Computed values

1. hexagonal BiSeBr in P6_3mc, +0.75% biaxial strain in the (0001) plane: r²SCAN+D3(BJ)+SOC atomic volume 31.9 Å³/atom
2. Sc2Ge2S7 in C2/m: MACE-MPA-0 (machine-learned potential) atomic volume 24.0 Å³/atom
3. tetragonal InAg8 in I4/mmm: PET-OMat-S (machine-learned potential) atomic volume 18.3 Å³/atom
4. CdHg3Se4 in Cm: DFT-PBEsol atomic volume 28.7 Å³/atom
5. trigonal Hg3Cd3Se5Te in P3m1, -1.5% biaxial strain in the (10-10) plane: Stillinger-Weber (force field) atomic volume 28.3 Å³/atom
6. rhombohedral Al3MoHf2 in R-3m: rMS-RPBEl atomic volume 17.6 Å³/atom
7. tetragonal rutile VO2: SevenNet-0 (machine-learned potential) (remark: doubtful: it relaxed to a cell whose proportions differ from the given one's by over 8%) atomic volume 10.3 Å³/atom; vs measured: volume 9.77 Å³/atom (diffraction)
8. rhombohedral YRbSSe in R3m: DFT-r2SCAN atomic volume 29.0 Å³/atom
9. rhombohedral Zn2Mg2S3Te in R3m, -0.75% biaxial strain in the (0001) plane: TM (remark: doubtful: the cell isn't fully relaxed) atomic volume 22.8 Å³/atom
10. hexagonal VMoWC3 in P-6: DFT-r2SCAN atomic volume 10.0 Å³/atom
11. In3GaP4 in P3m1: MACE-MPA-0 (machine-learned potential) atomic volume 25.3 Å³/atom
12. Mg3BeSeTe3 in Pmm2: DFT-HSE06 atomic volume 28.8 Å³/atom
13. cubic Mg3VSe4 in P-43m: PET-OMat-S (machine-learned potential) atomic volume 29.1 Å³/atom
14. orthorhombic PdV2Si2 in Immm: DFT-PBEsol atomic volume 13.5 Å³/atom
15. tetragonal ZnAuCuGeS4 in I-4: r²SCAN+D3(BJ)-ATM+SOC atomic volume 19.5 Å³/atom
16. MgVGe in P4/nmm, at 4 GPa: PET-MAD-S 1.6 (machine-learned potential) atomic volume 16.2 Å³/atom
17. orthorhombic TaNb2HfC4 in Pmm2: DFT-HSE06 atomic volume 11.4 Å³/atom
18. orthorhombic Ag3CuV6 in Amm2: DFT-r2SCAN atomic volume 14.3 Å³/atom
19. monoclinic GaInCu2O4 in P2/m: PET-OMAD-S (machine-learned potential) atomic volume 12.2 Å³/atom
20. Sr2CaPd3Si6 in C2/m: vdW-DF3-opt2 (remark: doubtful: it relaxed to a cell whose proportions differ from the given one's by over 8%) atomic volume 20.1 Å³/atom
21. TiGe3O8 in P2/m: rigid-ion Morse (force field) atomic volume 9.7 Å³/atom
22. orthorhombic Si2Te in Cmcm, at 2 GPa: rVV10 atomic volume 25.3 Å³/atom
23. tetragonal MgHgC4N4S4 in I-4: r²SCAN+SOC atomic volume 20.4 Å³/atom
24. zinc blende BP, -2.4% uniaxial strain along [001]: r²SCAN+rVV10 atomic volume 11.4 Å³/atom; vs measured: unstrained BP (F-43m): volume 11.77 Å³/atom (diffraction)
25. monoclinic CoCu2SiS4 in Pc: DFT-HSE06 (remark: not the ground state) atomic volume 18.2 Å³/atom; vs measured: CoCu2SiS4 (I-42m): volume 17.87 Å³/atom (diffraction)
26. tetragonal InTa3 in P4/mmm: PET-OMAD-S (machine-learned potential) atomic volume 18.4 Å³/atom
27. PbZn3SSe3 in Pmm2: PET-OMat-S (machine-learned potential) atomic volume 26.1 Å³/atom
28. cubic PtGeS in P2_13: DFT-PBEsol atomic volume 16.8 Å³/atom
29. Ruddlesden-Popper Sr2TiO4 in I4/mmm: rigid-ion Morse (force field) atomic volume 13.8 Å³/atom; vs measured: volume 13.58 Å³/atom (diffraction)
30. tetragonal SnVZr in P4/nmm: PET-MAD-S 1.6 (machine-learned potential) atomic volume 19.8 Å³/atom
31. tetragonal InAgGeSe4 in I-4, +1.5% uniaxial strain along [001]: DFT-r2SCAN atomic volume 26.8 Å³/atom
32. orthorhombic Pd2MgCa2 in Immm, +2.4% biaxial strain in the (001) plane: HSEsol atomic volume 22.9 Å³/atom